Calculated properties

optB88-vdW run on hexagonal VWS4 (vanadium tungsten sulfide) [P-6m2], at 1 GPa finished: magnetization M = 0.12 μB per atom
DFT (PBE) run on tetragonal Hf2GeSiO8 [I-4], under biaxial strain of -1% in the (100) plane (remark: doubtful) finished: electron effective mass m* = 1.23 mₑ
MACE-MPA-0 (machine-learned potential) run on rhombohedral Sc2InGaO6 (scandium indium gallium oxide) [R3], R3 ordering, 23% unlike pairs finished: atomic volume = 11.8 Å³ per atom
PET-MAD-S 1.6 (machine-learned potential) run on rhombohedral Sc4AlN5 (scandium aluminum nitride) [R-3m], under biaxial strain of -1.2% in the (0001) plane finished: strain energy per atom = 5.055 meV per atom, mean biaxial stress (tension positive) = -6.468 GPa
DFT (PBE) run on trigonal CuBiO2 (copper bismuth oxide) [P3m1], at 4 GPa finished: a-axis lattice constant = 3.934 angstrom, cell parameter along the c axis = 4.749 angstrom, density = 7.942 g cm⁻³, mean nearest-neighbor separation = 2.150 angstrom, shortest Cu nearest-neighbour distance = 2.150 angstrom, first-shell Cu bond distance (max.) = 2.299 angstrom
DFT (PBEsol) run on In6Se5S, atomically thin sheet, biaxial in-plane strain ε = -2.4% finished: ionisation energy = 6.17 eV
SevenNet-l3i5 (machine-learned potential) run on trigonal MgZn2O3 (magnesium zinc oxide) [P3m1], P3m1 ordering, 17% unlike pairs finished: atomic volume = 12.4 Å³ per atom
DFT (PBE) run on HfZrSiGeTe8, atomically thin sheet, uniaxial Δa/a_0 = +2% at fixed transverse dimensions, with a the shortest lattice vector finished: mean nearest-neighbor separation = 2.733 angstrom, distance between the outermost atomic planes = 7.359 angstrom, shortest Te nearest-neighbour distance = 2.641 angstrom, first-shell Te bond distance (max.) = 3.019 angstrom
DFT (PBE) run on rhombohedral Li2TaVO6 (lithium tantalum vanadium oxide) [R-3] finished: ΔH_f = -2.46 eV/atom
DFT (r2SCAN) run on IrPtNi2Si4 [Pm], -0.5% uniaxial strain along [001] finished: D(E) averaged from about 0.2 eV below to about 0.2 eV above E_F = 0.255 states/eV per atom, strain energy per atom = 0.230 meV per atom, uniaxial stress σ (positive in tension) = -1.067 GPa
AM05 run on monoclinic GeSiN2O [Cm], under biaxial strain of -2.4% in the (001) plane finished: atomic volume = 12.5 Å³ per atom
DFT (PBE) run on trigonal Au3Bi3In2Sn intermetallic [P3m1], under biaxial strain of +3% in the (0001) plane finished: strain component in the direction normal to (0001) = -3.884 %
DFT (PBE) run on TiSTe, sheet, +2% biaxial strain in its plane (remark: without LO-TO splitting) finished: ω_max(Γ) = 329 1/cm
SevenNet-l3i5 (machine-learned potential) run on monoclinic LiAu7O4 (lithium gold oxide) [C2/m] finished: arithmetic mean of the Voigt and Reuss shear moduli = 6.62 GPa, Young's modulus (Voigt–Reuss–Hill average) = 19.33 GPa, ν (Hill average) = 0.460, longitudinal wave velocity of the polycrystalline aggregate = 2.739 km s⁻¹, isotropic aggregate V_S = 0.743 km s⁻¹, Debye temperature from elastic constants = 98.67 K
DFT (r2SCAN) run on hexagonal TiCo6Ge3Si3 [P-6m2] finished: atomic volume = 12.0 Å³ per atom
TPSS run on orthorhombic GeSiO4 [Cmmm] finished: ΔH_f = -2.20 eV/atom
DFT (PBEsol) run on orthorhombic GeSi3O8 [Immm], under biaxial strain of -0.75% in the (001) plane finished: static dielectric constant ε_0 = 11.5
PBE+D3(BJ) run on trigonal Sn2S3Se [P3m1], at 1 GPa (remark: without LO-TO splitting) finished: ω_max(Γ) = 338 1/cm
PET-OMat-S (machine-learned potential) run on tetragonal GdMnInO4 (gadolinium manganese indium oxide) [I4mm] finished: atomic volume = 13.3 Å³ per atom
DFT (r2SCAN) run on rhombohedral Sn3Ge3N8 [R3] finished: calculated E_g^dir = 0.817 eV
EAM (force field) run on tetragonal Fe3Ni2 intermetallic [P4/mmm], under biaxial strain of +2.4% in the (001) plane (remark: doubtful: it relaxed to a cell whose proportions differ from the given one's by over 8%) finished: strain energy per atom = 2.910 meV per atom, mean biaxial stress (tension positive) = 1.714 GPa
DFT (PBEsol) run on tetragonal W3MoO12 (tungsten molybdenum oxide) [I4mm], at 4 GPa finished: atomic volume = 13.6 Å³ per atom
DFT (PBEsol) run on hexagonal TaW3C2 (tantalum tungsten carbide) [P6_3/mmc] finished: atomic volume = 12.7 Å³ per atom
DFT (PBEsol) run on anatase-type ZrO2 [I41/amd] finished: arithmetic mean of the Voigt and Reuss shear moduli = 37.84 GPa, Young's modulus (Voigt–Reuss–Hill average) = 106.2 GPa, stiffness matrix element C11 = 330.4 GPa, stiffness matrix element C12 = 107.7 GPa, stiffness matrix element C13 = 142.7 GPa [experiment: ZrO2 (monoclinic, P21/c): shear modulus = 97 GPa (polycrystal, extrapolated to zero porosity); ZrO2 (phase not stated): Young's modulus = 207 GPa (ceramic)]
DFT (PBEsol) run on tetragonal CoCuAl intermetallic [I4mm], in the CoAgAl lattice (remark: doubtful) finished: D(E) averaged from about 0.2 eV below to about 0.2 eV above E_F = 0.613 states/eV per atom
WC run on orthorhombic MnCoPtNi intermetallic [Imma], under biaxial strain of -1% in the (001) plane finished: magnetization M = 1.18 μB per atom
DFT (PBE) run on B2 RuAl [Pm-3m], at 6 GPa finished: atomic volume = 13.2 Å³ per atom [experiment: RuAl (Pm-3m) at ambient pressure: volume = 13.39 Å³/atom (diffraction)]
DFT (r2SCAN) run on hexagonal ZrN (zirconium nitride) [P6_3/mmc] finished: density = 6.965 g cm⁻³, mean nearest-neighbor separation = 2.326 angstrom, a-axis lattice constant = 3.207 angstrom, cell parameter along the c axis = 5.633 angstrom, mean distance d_avg of the 6 nearest atoms from the N site = 2.326 angstrom [experiment: ZrN (B1, Fm-3m): density = 7.369 g/cm³ (calculated from X-ray lattice constant)]
HSE06@PBE run on tetragonal BaCdAsF [P4/nmm] finished: calculated E_g^dir = 1.639 eV
DFT (PBEsol) run on HfSn3O8 [I-42m], at 10 GPa finished: atomic volume = 10.8 Å³ per atom
DFT (PBEsol) run on orthorhombic LuYGa2O6 (lutetium yttrium gallium oxide) [Imm2] finished: electron effective mass m* = 0.41 mₑ
MACE-MPA-0 (machine-learned potential) run on trigonal AlB2N2P [P3m1] finished: ΔH_f = -0.62 eV/atom